First-principles data

1. Co1 Mo3 in Immm: GGA-PBEsol (remark: not the ground state) density 10.13 g/cm³, mean distance to the nearest neighbour 2.607 Å, lattice constant a 3.154 Å, lattice constant b 4.291 Å, lattice constant c 8.401 Å, mean distance from the Co site to its 8 nearest neighbours 2.664 Å
2. beta-germanium nitride: GGA-PBEsol elastic constant C33 410.1 GPa, elastic constant C44 65.63 GPa
3. alpha-cesium chloride in Pm-3m: r2SCAN+D3(BJ) volume 34.4 Å³/atom; vs measured: volume = 34.84 Å³/atom (diffraction)
4. Bi1 Sb1 Se3, 2D sheet, in-plane strain: +1.2%, biaxial: GGA-PBEsol ionization energy 5.70 eV
5. Hf4 Mn1 Zr3 in Pmm2, sheared by +1.12% between the [001] and [010] axes: MACE-MPA-0 (machine-learned potential) energy relative to the unstrained cell 0.193 meV/atom, shear stress 0.255 GPa
6. Nb1 Se2 Te2 W1 in P3m1: PBE+D3(BJ) volume 22.7 Å³/atom
7. Ge1 N8 Si5 in Pm, (001) in-plane biaxial strain of -1.5%: GGA-PBEsol (remark: doubtful) mean electron mass 0.79 m_e
8. Ca1 S4 Ti2 in Fd-3m: GGA-PBEsol computed band gap 0.00 eV
9. CdSnO3 (cadmium metastannate) in R32: r²SCAN (remark: doubtful: it includes the strain energy of another functional's geometry) energy of formation -1.64 eV/atom
10. wolframite indium tantalate in P2/c: GGA-PBE volume 12.5 Å³/atom; vs measured: volume = 11.98 Å³/atom (diffraction)
11. Al2 In1 O6 Y1 in P-3m1: GGA-PBEsol (remark: without LO-TO splitting) top optical phonon 800 cm-1
12. Al2 In1 N3 in P-3m1, (0001) in-plane biaxial strain of +1%: PBEsol+D3 mean electron mass 0.34 m_e
13. Co1 Cu1 Fe1 Pd1 in Pmmm, (001) in-plane biaxial strain of -3%: PET-OMat-S (machine-learned potential) energy relative to the unstrained cell 21.57 meV/atom, mean in-plane stress, positive in tension -9.895 GPa
14. Bi1 K1 O6 Zr2 in C2/m: MACE-MPA-0 (machine-learned potential) energy of formation -2.62 eV/atom
15. Pt1 S4 Sn1, 2D sheet: HSE ionization energy 6.81 eV
16. BaSrTi2O6 (BST50) in P4/mmm, uniaxially strained by +2% along [110]: GGA-PBE computed smallest direct gap 1.869 eV; vs measured: BaSrTi2O6 (alloy, Pm-3m): smallest direct gap = 3.96 eV (film, optical transmittance)
17. Al1 In1 N2 in Cm, (100) in-plane biaxial strain of +2.4%: r²SCAN computed band gap 1.43 eV; vs measured: Al0.5In0.5N (alloy, wurtzite, P63mc): optical gap = 2.56 eV (film, sputtered on sapphire, degenerate n-type 10^20-10^21 cm-3, Burstein-Moss shifted)
18. Se1 Te2 Y2 in P-6m2: MACE-MPA-0 (machine-learned potential) bulk modulus 41 GPa
19. La1 Zn2 in Imma, (001) in-plane biaxial strain of -0.8%: GGA-PBEsol density of states within about 0.2 eV of the Fermi level 0.837 states/eV per atom, energy relative to the unstrained cell 0.870 meV/atom, mean in-plane stress, positive in tension -0.639 GPa
20. C1 Pb1 Si1 Sn1 in P3m1, keeping the GeSiCSn lattice: r²SCAN density of states within about 0.4 eV of the Fermi level 0.310 states/eV per atom
21. EuRh6Ge4 in P-6m2: PBE+U net moment 0.63 μB/atom
22. O4 Ti1 Zr1 in Cmmm: SevenNet-l3i5 (machine-learned potential) volume 12.0 Å³/atom
23. SbAsSe2Te, sheet: GGA-PBE (remark: doubtful) electron affinity 3.92 eV
24. Al2 N3 Y1 in Cmc21: GGA-PBEsol longest distance from Y to its first shell of neighbours 2.394 Å
25. As3 Ga4 P1 in P-43m: CHGNet 0.3.0 (machine-learned potential) volume 22.9 Å³/atom
26. Al3 As1 N1 P1 in P3m1, (0001) in-plane biaxial strain of +2%: GGA-PBE energy relative to the unstrained cell 7.686 meV/atom, mean in-plane stress, positive in tension 3.385 GPa
27. Hg1 Te8 Zn7 in Pm, (010) in-plane biaxial strain of -1.5%: GGA-PBEsol hole mass (harmonic mean over directions) 0.184 m_e, energy relative to the unstrained cell 3.913 meV/atom, mean in-plane stress, positive in tension -1.396 GPa
28. ZnSiO3 (zinc metasilicate) in R32, uniaxially strained by +1.5% along [11-20]: HSE06@PBE computed smallest direct gap 5.625 eV
29. Bi1 Sb3 Se4 Te2 in R3m: PBE+D3(BJ) energy of formation -0.27 eV/atom
30. TiTaCu6 in Pmm2, +3.6% shear strain between [100] and [001]: EAM (force field) (remark: doubtful: it relaxed to a cell whose proportions differ from the given one's by over 8%) energy relative to the unstrained cell 1.514 meV/atom, shear stress 1.040 GPa
31. Bi2 Cu1 Sn1 in Pm, keeping the In2CuSn lattice: r²SCAN (remark: doubtful) mean Fermi velocity 9.371 10⁵ m/s
32. Cd1 Mo1 O6 Se1, 2D sheet, in-plane strain: +3%, biaxial: rSCAN ionization energy 8.91 eV